When Rb₂MnS₂ (Ibam) is calculated with PET-OMat-S (machine-learned potential), the volume is 30.4 A^3/atom. In experiments on it, the volume is 29.44 Å³/atom (diffraction).
When hexagonal gadolinium sesquioxide (P3̄m1) is calculated with PBEsol, the volume is 13.9 A^3/atom. In experiments on Gd2O3 (Ia-3), the volume is 15.80 Å³/atom (293 K, diffraction).